Computed values

NaU3O8 [P-62m] | r²SCAN | formation energy from the elements -3.35 eV/atom
defect chalcopyrite CdGa2Te4 | HSE06 | calculated minimum vertical gap between the valence and conduction bands 1.95 eV | calculated E_g^SOC 1.63 eV | ρ 5.49 g cm⁻³ | energy relative to the most stable decomposition products -17 meV atom⁻¹ [experiment: density = 5.77 g/cm³ (defect chalcopyrite)]
2H-CuAlO2 [P6_3/mmc] | r2SCAN+rVV10 (remark: no self-trapped carrier was found) | self-trapping energy E_ST of a hole 0.00 eV
Pb1 Pd3 [Pm-3m], compare: elements | LDA | V_0 (LDA) 15.98 A^3/atom | E_form calculated within the LDA -0.307 eV/atom [experiment: volume = 16.16 Å³/atom (diffraction), formation enthalpy = -118.4 kJ/mol (high-temperature direct synthesis calorimetry)]
NiRh14 [P42/mnm], (110) surface | r²SCAN | work function φ 4.88 eV
Hg1 Pd1 Pr4 [F-43m] | r2SCAN+rVV10 | modulus of elasticity in shear 22 GPa | E 57 GPa
Cr1 Ge1 O6 Sb1 [P-42_1m] | HSE06 | formation energy from the elements -1.71 eV/atom
As1 Ga3 Se2 Te1(100) [Cm] | r2SCAN+rVV10 (remark: may be polar) | surface energy per unit area 0.60 J m⁻²
Ge2 Mo1 [Pnma] | r2SCAN, at 300 K with vibrations | mean atomic volume at T = 300 K (r²SCAN, lattice vibrations included) 15.83 A^3/atom [experiment: volume = 15.65 Å³/atom (diffraction)]
B3 Pd7(10-10) [P6_3mc] | RPBE (remark: on (10−10), next to Pd, at a higher saddle than the lowest, with the bond at 1.35 Å) | transition-state energy E_TS for dissociative adsorption of O2 with the RPBE functional 0.04 eV
Mo1 W2 [Fd-3m] | r²SCAN | formation energy from the elements 0.47 eV/atom
RbAlF4 [Pmmn] | r²SCAN | total magnetic moment per atom 0.00 Bohr magnetons per atom
Al2 Li3 Mg1 [I4_1/amd] | r2SCAN+rVV10 | cell volume per atom 17.3 A^3/atom
Cu2 Hg1 Se2 Si1 Te2 [C2], carbon in an interstitial position (C(i)) | r2SCAN+rVV10, against HSE06's band edges | donor level below the CBM 0.80 eV | depth ΔE of the deepest defect level from the closer of E_c and E_v 0.03 eV
ordered NiGe0.5Si0.5 [P2_1/m] | r2SCAN+rVV10 | formation energy from the elements -0.38 eV/atom
B1 O3 Y1 [Cmcm] | G0W0@r2SCAN | calculated G0W0 band gap 8.25 eV